Relaxed structures from a DFT study of InSb (F-43m) with Se on 1.56% of the Sb sites (2.3×10²⁰ cm⁻³); periodic array of neutral dopants, at the undoped r2SCAN+rVV10 lattice

They can include metastable forms, forms that only their symmetry keeps from distorting, and reference structures, such as a clean host or a free molecule. Many lattices were held, and may come from another functional.

A doped cell (64 In, 63 Sb and 1 Se atoms), relaxed in r2SCAN on the undoped crystal's lattice:
128
Lattice="0 13.0415 13.0415 13.0415 0 13.0415 13.0415 13.0415 0" pbc="T T T"
In 6.521 6.521 0
Sb 1.615 1.615 1.645
Sb 4.89 4.889 1.632
Sb 8.152 8.151 1.632
Sb 11.426 11.426 1.645
In 9.8 13.06 3.279
In 13.023 16.283 3.279
Sb 4.896 1.63 4.891
Sb 1.615 4.876 4.905
Sb 8.153 4.889 4.89
Sb 11.411 8.146 4.891
Sb 4.891 8.151 4.887
Sb 8.166 11.426 4.905
Sb 14.657 11.426 4.876
Se 11.411 14.672 4.891
In 3.272 3.261 6.522
In 6.522 6.519 6.517
In 9.78 9.769 6.522
In 16.293 9.79 6.524
In 13.023 13.06 6.502
In 9.8 16.283 6.502
Sb 8.153 1.63 8.149
Sb 11.411 4.889 8.149
Sb 14.67 8.151 8.15
Sb 11.397 11.426 8.136
Sb 17.932 11.413 8.15
Sb 8.166 14.657 8.136
Sb 14.657 14.686 8.136
Sb 11.426 17.917 8.136
Sb 4.895 4.893 8.153
Sb 8.149 8.147 8.153
Sb 1.632 8.155 8.153
Sb 4.887 11.409 8.153
In 6.522 3.256 9.78
In 3.26 6.521 9.781
In 9.785 6.519 9.78
In 16.302 6.521 9.781
In 6.521 9.781 9.781
In 13.044 9.79 9.773
In 19.562 9.781 9.781
In 9.78 13.04 9.793
In 16.293 13.039 9.773
In 13.043 16.303 9.793
Sb 11.411 1.63 11.406
Sb 8.149 4.893 11.407
Sb 14.67 4.889 11.412
Sb 4.891 8.151 11.411
Sb 11.415 8.151 11.411
Sb 17.932 8.151 11.411
Sb 1.632 11.409 11.407
Sb 8.149 11.409 11.415
Sb 14.67 11.413 11.411
Sb 21.194 11.413 11.412
Sb 4.891 14.675 11.411
Sb 11.411 14.672 11.416
Sb 17.932 14.668 11.411
Sb 8.152 17.931 11.411
Sb 14.674 17.934 11.415
Sb 11.408 21.192 11.411
In 9.78 3.261 13.03
In 16.293 3.263 13.05
In 6.521 6.521 13.042
In 13.044 6.512 13.05
In 3.26 9.781 13.042
In 9.785 9.782 13.043
In 16.302 9.781 13.041
In 22.82 9.79 13.05
In 6.522 13.045 13.043
In 13.042 13.041 13.044
In 19.571 13.039 13.05
In 9.78 16.303 13.044
In 16.301 16.298 13.043
In 13.037 19.561 13.043
Sb 11.397 4.876 14.687
Sb 8.149 8.155 14.67
Sb 14.67 8.15 14.673
Sb 4.895 11.409 14.67
Sb 11.411 11.413 14.673
Sb 17.932 11.413 14.673
Sb 8.153 14.672 14.673
Sb 14.67 14.672 14.673
Sb 21.207 14.686 14.687
Sb 11.411 17.93 14.673
Sb 17.928 17.934 14.67
Sb 14.674 21.188 14.67
In 9.78 6.532 16.301
In 16.293 6.512 16.299
In 6.522 9.782 16.306
In 13.042 9.784 16.301
In 19.571 9.79 16.299
In 3.272 13.04 16.301
In 9.782 13.042 16.303
In 16.299 13.041 16.301
In 6.523 16.303 16.301
In 13.041 16.301 16.303
In 19.551 16.303 16.301
In 9.78 19.56 16.301
In 16.301 19.561 16.306
In 13.043 22.811 16.301
Sb 11.411 8.156 17.932
Sb 8.153 11.413 17.932
Sb 14.67 11.413 17.932
Sb 11.411 14.672 17.932
Sb 17.927 14.672 17.932
Sb 14.67 17.93 17.932
Sb 21.207 17.917 17.917
Sb 17.932 21.192 17.936
In 13.043 6.532 19.563
In 9.78 9.784 19.563
In 16.301 9.782 19.558
In 6.523 13.041 19.563
In 13.041 13.042 19.561
In 19.551 13.04 19.563
In 9.782 16.301 19.561
In 16.299 16.303 19.563
In 13.042 19.56 19.563
In 19.571 19.554 19.565
Sb 11.411 11.413 21.191
Sb 14.67 14.672 21.191
Sb 17.932 17.931 21.191
Sb 21.194 21.192 21.191
In 13.037 9.782 22.821
In 9.78 13.041 22.82
In 16.301 13.045 22.821
In 13.042 16.303 22.82
In 19.571 16.305 22.814
In 22.82 19.554 22.814
In 13.043 13.04 26.071
